r2SCAN+D4 run on GeAs2Te4 in R-3m, no. 166 finished: bulk modulus = 37 GPa
r2SCAN meta-GGA run on Hf3C2N in P-3m1 finished: formation energy = -1.4 eV per atom
r2SCAN+rVV10 run on Cu3SbS3 (011) in P212121, no. 19 (remark: perhaps lowered by a distortion) finished: surface energy = 0.6 J/m²
rev-vdW-DF2 run on YTe3 in Cmcm, no. 63 finished: volume = 30 Å³ per atom
HSE06 hybrid DFT run on Ba3Lu2O6 in I4/mmm finished: formation energy = -3.1 eV per atom
r2SCAN meta-GGA run on LaSeI in Pmmn, no. 59 finished: shear modulus = 8 GPa, Young's modulus = 19 GPa
r2SCAN meta-GGA run on Ir2MnHf3 in Cmmm, no. 65 finished: theoretical band gap = 0.0 eV
r2SCAN meta-GGA run on CrAl3O6 in R3, no. 146 finished: magnetic moment = 0.0 μB per atom
phonons alone in r2SCAN, at 300 K run on Mo2Si in I4/mcm, no. 140 finished: mean free path of electrons at 300 K in r2SCAN, with any correction for spin-orbit coupling = 3.1 nm, phonon-limited resistivity at 300 K = 35.50 μΩ cm
r2SCAN+U run on Sr3Fe3SbSi2O14 in P321 (remark: the magnetic order is undecided) finished: magnetic moment = 0.2 μB per atom
r2SCAN meta-GGA run on Y3CBi in Cmmm finished: volume = 24 Å³ per atom
r2SCAN+rVV10 run on AlCuSeS in Cc, no. 9 finished: magnetic moment = 0.0 μB per atom
r2SCAN meta-GGA run on TiCuAl2 in P4/mmm finished: volume = 14 Å³ per atom
r2SCAN meta-GGA run on Bi3Ba5O11 in Amm2, no. 38 finished: volume = 18 Å³ per atom
HSE06 hybrid DFT run on Sn7Ti3O20 in Cmmm, no. 65 finished: theoretical least direct gap = 3.70 eV, theoretical band gap with spin-orbit coupling = 3.70 eV
HSE06 hybrid DFT run on K2MgSiTe4 in I-42m finished: theoretical band gap = 2.1 eV
HSE06+D3 run on Sb2SeS2 in Pnma, no. 62 finished: magnetic moment = 0.0 μB per atom
HSE06 hybrid DFT run on β-TaON in P21/c finished: volume = 11 Å³ per atom; vs expt.: volume 10.66 Å³/atom (diffraction)
r2SCAN meta-GGA run on Pb2CoLa6 in Fm-3m, no. 225 finished: density = 7.61 g/cm³, energy above competing phases = -6 meV/atom, cohesive energy = 4.24 eV/atom, states at Fermi level = 0.59 per eV per atom
r2SCAN+rVV10 run on HgPdSr2 in P21/m, no. 11 finished: shear modulus = 16 GPa, Young's modulus = 42 GPa
PBE0 run on GeAs4O12 in Pbcn, no. 60 finished: band gap by PBE0 = 5.09 eV
the Boltzmann equation for a metal (r2SCAN, scaled by Ziman's formula, with PBEsol's spin-orbit correction) run on HfSiSe in P4/nmm, no. 129 finished: phonon-limited resistivity at 77 K by Ziman's formula in r2SCAN, with any correction for spin-orbit coupling = 2.21 μΩ cm
r2SCANh run on ZnInGaTe4 in I-4 finished: theoretical least direct gap = 1.93 eV, theoretical band gap with spin-orbit coupling = 1.65 eV, density = 5.58 g/cm³, energy above competing phases = 3 meV/atom
DD-r2SCANH run on Al3Fe in P42/mnm, no. 136 finished: theoretical band gap = 0.5 eV
HSE06+D3 run on B1 PbTe (remark: without spin-orbit coupling) finished: theoretical band gap = 1.0 eV; vs expt.: band gap 0.3 eV (approximate)
r2SCAN meta-GGA run on Al4NiEr in Cmcm, no. 63 (remark: 4f moments left out) finished: magnetic moment = 0.0 μB per atom
r2SCAN meta-GGA run on orthorhombic antiperovskite Ca3SiO in Pnma, no. 62 finished: density = 2.63 g/cm³, energy above competing phases = -26 meV/atom, cohesive energy = 4.39 eV/atom
Boltzmann equation in r2SCAN+U run on Ni4Li3SbO8 in C2/m, no. 12 finished: mean width of the phonons, as a share of their frequency, in r2SCAN+U at 300 K = 7.6 %
r2SCAN, for the best-conducting or the mean polarisation run on ordered Zr0.5Ti0.5N in P4/mmm, no. 123 finished: energy of the lowest plasmon for the best-conducting or the mean polarisation = 2.77 eV
an optimally tuned hybrid with spin-orbit coupling run on Sr7HfN6 in Pbcn finished: theoretical band gap = 2.2 eV
r2SCAN meta-GGA run on Nb6InSb in Pm-3, (100) surface finished: work function = 4.0 eV
r2SCAN0 run on Ruddlesden-Popper ZrBa2O4 in I4/mmm, no. 139 finished: formation energy = -3.4 eV per atom